Calculations on CaSn₂Bi₂ [P6₃/mmc] with MACE-MPA-0 (machine-learned potential) yield a volume of 37.9 Å³/atom. Calculations on In2Ga2SeTe3 [Fmm2] with PET-MAD-S 1.6 (machine-learned potential) yield a volume of 29.8 Å³/atom. With GGA-PBEsol, we obtain for MnCo₅Ga₆ [Immm] a volume of 11.6 Å³/atom. Calculations on CH₃Cl₃Sn [Pnma] with rVV10 yield a volume of 19.1 Å³/atom. Experimentally, CH3Cl3Sn (Pnma) has a volume of 20.38 Å³/atom (293 K, diffraction). With r²SCAN, we obtain for 4H-Ag [P63/mmc] (+1% uniaxial strain along [11-20]) a volume of 17.3 Å³/atom. When unstrained Ag (P63/mmc) is measured, the volume is 18.04 Å³/atom (diffraction). Calculations on V₃Mo₅ [Im3̄m] with TM yield a volume of 14.7 Å³/atom. Calculations on LaIr₂GaSi [I4mm] with HSE yield a volume of 18.1 Å³/atom. Calculations on PbSeS [P4/mbm] with GGA-PBEsol yield a volume of 24.5 Å³/atom. With GGA-PBEsol, we obtain for W [Pm-3n] (+1% uniaxial strain along [111]) a volume of 16.0 Å³/atom. When unstrained W (Pm-3n) is measured, the volume is 16.42 Å³/atom (diffraction). Calculations on HfFePd₆ [P4/mmm] (-2.4% isotropic strain within the (001) plane) with DFT-LDA yield a volume of 14.1 Å³/atom. Calculations on Ti₆Al₂C [Fm3̄m] with GGA-PBEsol yield a volume of 15.1 Å³/atom. With MACE-MPA-0 (machine-learned potential), we obtain for WRh₃ [Pm3̄m] a volume of 14.5 Å³/atom. As measured, WRh3 (P63/mmc) has a volume of 14.00 Å³/atom (diffraction). Calculations on antipolar orthorhombic HfO₂ (+1% [100] uniaxial strain) with GGA-PBEsol yield a volume of 10.9 Å³/atom. In the lab, unstrained HfO2 (Pbca) shows a volume of 11.04 Å³/atom (diffraction). With r²SCAN, we obtain for Ti4TaGe5 [P4/mmm] a volume of 15.9 Å³/atom. Calculations on ordered InP₀.₅As₀.₅ [P4̄m2] with LAK yield a volume of 28.2 Å³/atom. Calculations on Ba₂IrCuAl₄ [Amm2] with GGA-PBEsol yield a volume of 23.2 Å³/atom.